HSE06 gives AlIn3P3As [P3m1, trigonal] (-1.5% biaxial strain parallel to (0001)) a computed minimum direct energy gap of 1.380 eV, a directionally averaged hole effective mass (harmonic mean) of 0.235 m_0, a strain energy E_s of 5.492 meV per atom and an average in-plane normal stress (+ tensile, − compressive) of -2.380 GPa.

HSE06 gives Ni2Cu4Pt [P-1, triclinic] a computed band gap of 0.00 eV.

BEEF-vdW predicts that CaZrTeO6 [P312] has a bulk modulus K of 90 GPa.

EAM (force field) predicts that Pd7Zr2 [C2/m, monoclinic] has a bulk modulus K of 180 GPa.

revTPSS gives CaO [Pm-3m] an average volume per atom of 12.5 Å³/atom. Measurements on CaO (Fm-3m) find a volume of 13.92 Å³/atom (298 K, diffraction).

SOGGA11 predicts that ThNa2Sb2 [P-3m1, trigonal] (sheared by +1.5% between the [1-100] and [11-20] axes) (remark: doubtful) has a directionally averaged hole effective mass (harmonic mean) of 0.378 m_0.

BEEF-vdW predicts that Co2Ir3 [Cmmm, orthorhombic] has an average volume per atom of 13.3 Å³/atom.

PBEsol predicts that SbNi2GaO6 [R3, rhombohedral] (remark: doubtful: the gap is so narrow that the bands may be inverted) has a directionally averaged hole effective mass (harmonic mean) of 3.502 m_0.

rev-vdW-DF2 gives W2P3 [C2/m] a DOS within ~0.2 eV of E_F of 0.328 states/eV per atom.

PBEsol predicts that Be3MgSeTe3 [R3m, rhombohedral] has a θ_D^el of 291.6 K.

PBEsol gives ZnSnPb2Te4 [Pm, monoclinic] an average volume per atom of 36.1 Å³/atom.

r2SCAN predicts that Cs4RbAuO2Se [P4/mmm] has an E_form of -1.19 eV per atom.

v2-sregTM predicts that Ir3Mn [I4/mmm, tetragonal] (↑↑↓) has a DOS within ~0.4 eV of E_F of 0.865 states/eV per atom, a spin polarization P close to the Fermi level of 5.69 % and a maximum atom-resolved spin moment of 2.897 μB.

PBEsol gives In3AuSb2Te2 [P-4m2, tetragonal] a calculated density of 6.412 g/cc, a mean nearest-neighbour distance of 2.775 Å, a unit-cell parameter a of 4.584 Å, a cell parameter along the c axis of 12.82 Å and an Au-site bond length averaged over the 4 nearest neighbours of 2.711 Å.

r2SCAN gives AgAlF6 [R-3, rhombohedral] (-1% uniaxial strain parallel to [0001]) (remark: doubtful: the average over energy may be far from the value at the Fermi level itself, and can even change the other way) a DOS within ~0.2 eV of E_F of 1.322 states/eV per atom.

PBEsol predicts that Ni4CoMn3 [P4/mmm, tetragonal] (-1.5% biaxial strain parallel to (001)) has a strain perpendicular to the (001) plane of 1.510 %.